Calculated properties

Within PW91, the Hf-Nb-V compound HfNbV₄ in R3̄m, no. 166 is found to have a cell volume per atom of 16 Å³ per atom. A sheet of Mo4SeS3Te4 was studied in rSCAN (remark: doubtful: it includes the strain energy of another functional's geometry), where its ΔE_mix vs. isostructural 2D MoSTe and 2D MoSeTe equals -2.157 meV per atom. The (110) surface of TiCoCuAl in P4mm (5.9 Å film) was studied in RPBE, where its mean density of states in a window of roughly ±0.2 eV centred on E_F equals 0.643 states/eV per atom. A Se-on-I substitution (3-fold site) in PbCl2-type BaI₂ (12.5% Se doping) was studied in r2SCAN+D3(BJ), where its total magnetization of the cell equals 1 μB and its largest single-site spin moment (m_max) equals 0.338 μB. Within DFT (PBEsol), a neutral O vacancy defect (site 1 of 4) in yttrium tantalum niobium oxide Y₂TaNbO₈ in C2, no. 5 (24-atom host supercell) is found to have an avg. 1NN radial relaxation around the defect (+ outward, − inward) of 0.013 Å and a maximum change in position of a host atom of 0.088 Å. Within PET-OMAD-S+D3(BJ) (machine-learned potential), a (112̄0) slab of CuPt-ordered GaInP₂ (slab thickness = 8.1 Å) is found to have a surface formation energy of 1.0 J/m². A sheet of GeSSe in P3m1 (2 layers) was studied in HSE06 hybrid DFT, where its EA equals 5.8 eV. the tin lead selenide SnPb₃Se₄ in Pm3̄m, no. 221 was studied in DFT-LDA, where its highest phonon frequency at q = 0 for the cell used in the calculation equals 101.5 1/cm. the Rh-Co compound RhCo in P6̄m2, no. 187 was studied in DFT-LDA, where its magnetic moment per atom equals 1.1 μB/atom. Within DFT-LDA, Rb2PdHgI6 in I4/mmm (remark: doubtful) is found to have a hole conductivity effective mass (directional harmonic mean) of 1.292 mₑ. The (11-20) surface of ScZnAlO4 in R3m (4.9 Å film) was studied in DFT (PBE), where its valence band maximum below the vacuum level equals 5.8 eV. Lu2Si2O7 in C2/m was studied in DFT (PBEsol), where its shortest interatomic distance d_min equals 1.641 Å. Within r2SCAN meta-GGA, Pb₅Se₄Te in R3̄m, no. 166 (remark: doubtful) is found to have a conduction-band effective mass of 0.14 mₑ. A 2D slab of In₂SSe in R3m, no. 160 (1-layer slab) was studied in HSE06@PBE (remark: doubtful), where its valence band maximum below the vacuum level equals 6.6 eV. Within DFT (PBEsol), a (100) slab of chromium boride Cr₃B₄ in Immm, no. 71 (slab thickness = 5.8 Å) (remark: doubtful) is found to have a mean density of states in a window of roughly ±0.2 eV centred on E_F of 0.789 states/eV per atom. Within MACE-MPA-0 (machine-learned potential), a neutral Se vacancy defect in SSeSnZn in R3m, no. 160 (28-atom host supercell, chemical potentials taken from the elemental phases) (remark: doubtful: it includes the strain energy of another functional's geometry) is found to have a defect formation enthalpy ΔH_f of 2.0 eV. Within PET-MAD-S 1.6 (machine-learned potential), TaNbC in P31m is found to have a single-crystal elastic constant C44 of 118.9 GPa, a highest phonon frequency at q = 0 for the cell used in the calculation of 645.5 1/cm, a ν (Hill average) of 0.308, a polycrystalline longitudinal sound velocity of 5.781 km/s, a polycrystalline transverse sound velocity of 3.045 km/s and a θ_D from the mean sound velocity of 421.8 K. C₂CaO₆Sr in R3̄, no. 148 was studied in DFT (PBEsol), where its cell volume per atom equals 13 Å³ per atom. Experiment gives C2CaO6Sr (Pmc21) a volume of 12.24 Å³/atom (diffraction). Within DFT (PBE), a 2D slab of platinum palladium sulfide PtPdS₄ in P2/m, no. 10 (thickness of 2 layers) is found to have a calculated E_g^dir of 0.642 eV. A (001) slab of Mn-Fe-Al-Sn compound MnFeAl₂Sn₂ in P4̄m2, no. 115 (slab thickness = 12.0 Å) was studied in DFT (PBEsol), where its average nearest-neighbor distance equals 2.547 Å, its film thickness (nucleus to nucleus) equals 9.855 Å and its shortest interatomic distance d_min equals 2.432 Å. the tungsten ruthenium oxide WRuO₄ in Cmmm, no. 65 was studied in PET-OMAD-S (machine-learned potential), where its lowest optical-branch frequency at the BZ center (negative for an imaginary mode) equals 59.47 1/cm. Within DFT (PBE), a Cr-on-Fe substitution in manganese iron oxide MnFe₂O₄ in I4₁/amd, no. 141 (1 of 8 replaced) is found to have a cell parameter a of 5.982 Å, a lattice constant c of 8.430 Å, a mean distance between the dopant and its 6 nearest neighbours of 2.013 Å and a ΔV_atom/V_atom of 0.053 %. A (110) slab of SSeSn in Imma, no. 74 (slab thickness = 10.6 Å) was studied in DFT (PBEsol), where its surface formation energy equals 0.3 J/m². GeO₈Si₃ in Cmmm, no. 65 was studied in PBE0+D3(BJ)-ATM, where its calculated max. energy gap near E_F equals 6.347 eV and its calculated energy gap between occupied and unoccupied states equals 6.347 eV. A (0001) slab of CrSi2-type HfSn₂ (slab thickness = 5.1 Å) was studied in r2SCAN meta-GGA, where its mean density of states in a window of roughly ±0.2 eV centred on E_F equals 0.735 states/eV per atom. Within DFT (PBE), a (112̄0) slab of CNTi₂ in R3̄m, no. 166 (slab thickness = 7.6 Å) is found to have a WF of 3.6 eV. Within DFT (PBE), α-cristobalite GeO2 in P41212 is found to have a cell volume per atom of 16 Å³ per atom. As measured, GeO2 (P42/mnm) has a volume of 9.22 Å³/atom (diffraction). GeS₃Se₃Sn₂ in P31m, no. 157 was studied in PET-MAD-S 1.6+D3(BJ) (machine-learned potential), where its cell volume per atom equals 23 Å³ per atom. ZrSnS4 in P2/m was studied in PET-OMat-S+D3(BJ) (machine-learned potential), where its VRH shear modulus G equals 23.01 GPa, its Young's modulus (Voigt–Reuss–Hill average) equals 57.94 GPa and its ν (Hill average) equals 0.259. Within rSCAN, a (0001) slab of hcp Fe (slab thickness = 5.8 Å) (remark: doubtful) is found to have a WF of 5.3 eV. In the lab, Fe (Im-3m) shows a work function of 4.5 eV (approximate value). Within DFT (PBE), a (110)-cut slab of Pt-Cd-Pb compound PtCdPb (thickness ≈ 9 Å, Ag substituted for the outermost Cd) is found to have a WF of 4.4 eV. Within PBE+D4, alpha-cristobalite-like CO2 in P41212 (remark: doubtful: it includes the strain energy of another functional's geometry) is found to have a formation energy per atom of -0.9 eV per atom.